Simulation summary

DFT-r2SCAN predicts that hexagonal N$_{5}$ScZr$_{3}$ (P6$_{3}$/mmc) has a mean atomic volume of 14 A^3/atom. r2SCAN+rVV10 gives HgZn2O3 (P21) a mean atomic volume of 13 A^3/atom. DFT-r2SCAN predicts that orthorhombic AlGe$_{5}$ (Cmmm) has a mean atomic volume of 22 A^3/atom. DFT-r2SCAN predicts that orthorhombic NiPtZr (Pnma) has a mean atomic volume of 16 A^3/atom. r2SCAN+rVV10 predicts that trigonal Bi$_{2}$Ge$_{2}$Hg (P$\bar{3}$m1) has a mean atomic volume of 31 A^3/atom. DFT-r2SCAN predicts that monoclinic B$_{2}$Ba$_{3}$ (C2/m) has a mean atomic volume of 39 A^3/atom. DFT-r2SCAN predicts that CoSn (R-3m) has a mean atomic volume of 20 A^3/atom. r2SCAN+rVV10 predicts that BiRuTaO7 (P21) has a mean atomic volume of 13 A^3/atom. DFT-r2SCAN predicts that rhombohedral NbNi$_{2}$Si (R$\bar{3}$m) has a mean atomic volume of 12 A^3/atom. r2SCAN+U gives Hf2TiO5 (P21/c) a mean atomic volume of 12 A^3/atom. DFT-r2SCAN predicts that hexagonal BeLiP (P6$_{3}$mc) has a mean atomic volume of 12 A^3/atom. As measured, BeLiP (P4/nmm) has a volume of 13.15 Å³/atom (diffraction). DFT-PBEsol predicts that cubic GeMn$_{2}$Mo (Fm$\bar{3}$m) has a mean atomic volume of 12 A^3/atom. DFT-r2SCAN predicts that W3MnRh4 (Pmm2) has a mean atomic volume of 14 A^3/atom. r2SCAN+rVV10 gives tetragonal InRu$_{2}$Sb$_{5}$ (P4/mmm) a mean atomic volume of 24 A^3/atom. DFT-r2SCAN predicts that monoclinic Cr$_{5}$Ge (C2/m) has a mean atomic volume of 14 A^3/atom. DFT-r2SCAN gives monoclinic Al$_{2}$FeSi$_{2}$ (C2/m) a mean atomic volume of 14 A^3/atom. DFT-r2SCAN predicts that orthorhombic zirconium(IV) nitride has a mean atomic volume of 12 A^3/atom. When Zr3N4 (I-43d) is measured, the volume is 10.94 Å³/atom (diffraction). DFT-r2SCAN gives trigonal GaMo$_{3}$N$_{5}$ (P31m) a mean atomic volume of 11 A^3/atom. r2SCAN+U+rVV10 predicts that Co11O9(TeO3)2 (P-1) has a mean atomic volume of 11 A^3/atom. DFT-r2SCAN gives tetragonal Ag$_{2}$F$_{8}$Sr (P4/mcc) a mean atomic volume of 16 A^3/atom. r2SCAN+U predicts that tetragonal Be$_{2}$Cu$_{3}$O$_{5}$ (P4$_{2}$/mmc) has a mean atomic volume of 9 A^3/atom. r2SCAN+U predicts that orthorhombic manganese ferrite (MnFe$_{2}$O$_{4}$) (Imma) has a mean atomic volume of 11 A^3/atom. Measurements on MnFe2O4 (Fd-3m) find a volume of 10.96 Å³/atom (diffraction). DFT-r2SCAN predicts that tetragonal BaF$_{12}$Mn$_{4}$ (P4/mmm) has a mean atomic volume of 15 A^3/atom. DFT-r2SCAN predicts that monoclinic B$_{4}$Lu$_{2}$O$_{9}$ (C2) has a mean atomic volume of 14 A^3/atom. r2SCAN+U gives orthorhombic vanadium(III) oxyfluoride (VOF) (P2$_{1}$2$_{1}$2$_{1}$) a mean atomic volume of 10 A^3/atom. r2SCAN+rVV10 gives tetragonal Er$_{2}$O$_{6}$Se (I4$_{1}$/acd) a mean atomic volume of 12 A^3/atom. DFT-r2SCAN gives orthorhombic NbSn$_{2}$Ti (Pmm2) a mean atomic volume of 20 A^3/atom. DFT-r2SCAN gives orthorhombic BaHfO$_{6}$W (Cmmm) a mean atomic volume of 18 A^3/atom. r2SCANh gives monoclinic Ca$_{2}$FeLaMnNb$_{2}$O$_{12}$Sr (Cc) a mean atomic volume of 12 A^3/atom. DFT-r2SCAN gives tetragonal O$_{2}$Ti$_{2}$Tl (I4/mmm) a mean atomic volume of 15 A^3/atom. DFT-r2SCAN predicts that rhombohedral La$_{3}$O$_{13}$PaTh$_{3}$ (R3) has a mean atomic volume of 16 A^3/atom. r2SCAN+rVV10 predicts that monoclinic BeMgS$_{3}$Zn (Cc) has a mean atomic volume of 18 A^3/atom.